Simulation summary

Calculations on In4GaP2Sb3 (space group R3m) with revTPSS (remark: doubtful: it includes the strain energy of another functional's geometry) yield a ΔE_f of -0.1 eV atom⁻¹.

Calculations on wurtzite SiC (+1.5% biaxial strain in the (0001) plane, other dimensions held) with GFN1-xTB (tight binding) yield a total energy per atom referenced to zero strain of 7.958 meV atom⁻¹ and a mean in-plane stress (negative in compression) of 7.279 GPa.

Calculations on orthorhombic tridymite (SiO₂) (space group C222₁) with PET-MAD-S 1.6+D3(BJ) (machine-learned potential) yield a cell volume per atom of 14 A^3/atom. Experimentally, it has a volume of 15.08 Å³/atom (diffraction).

Calculations on MoReTe4 (space group P-6m2) with PET-OMat-S (machine-learned potential) (remark: doubtful: it includes the strain energy of another functional's geometry) yield a ΔE_f of 0.0 eV atom⁻¹.

Calculations on WP (space group P6̄m2) with revPBE yield a density of states N(E) averaged over approximately E_F ± 0.2 eV of 0.380 states/eV per atom and a mean Fermi velocity ⟨v_F⟩ of 6.837 10⁵ m/s.

Calculations on InGa2AlO6 (space group R3) (-3% uniaxial strain along [0001]) with DFT (PBEsol) yield an effective mass of electrons of 0.26 m_0.

Calculations on BaPbN₂C₂S₂Cl₂ (space group Pm) (-2.4% uniaxial strain along [010], other dimensions held) with DFT (PBEsol) yield an effective mass of electrons of 0.83 m_0.

Calculations on In₂Ga₂SSe₃ (space group P3m1) (at 1 GPa) with PBE+D3(BJ) yield a cell volume per atom of 25 A^3/atom.

Calculations on a 2D form of GeC (-0.8% uniaxial strain along a shortest lattice vector) with DFT (PBEsol) yield a mean nearest-neighbour distance of 1.861 Å, a thickness excluding van der Waals radii of 0.000 Å, a minimum distance from Ge to its nearest neighbors of 1.861 Å, a longest Ge–neighbour distance in the first coordination sphere of 1.866 Å and an in-plane lateral strain of 0.277 %.

With DFT (PBE), we obtain for MoReSe₄ (space group Cm) (remark: doubtful: it includes the strain energy of another functional's geometry) a ΔE_f of -0.4 eV atom⁻¹.

Calculations on B2 NiAl (+2% uniaxial strain along [111]) with DFT (PBEsol) yield a density of states N(E) averaged over approximately E_F ± 0.2 eV of 0.409 states/eV per atom, a mean Fermi velocity ⟨v_F⟩ of 7.407 10⁵ m/s, a total energy per atom referenced to zero strain of 4.133 meV atom⁻¹ and a uniaxial stress σ (positive in tension) of 5.610 GPa.

Calculations on SnSiGe2 (space group I-42d) (-3% biaxial strain in the (001) plane) with PET-OMAD-S (machine-learned potential) yield a total energy per atom referenced to zero strain of 12.95 meV atom⁻¹ and a mean in-plane stress (negative in compression) of -2.971 GPa.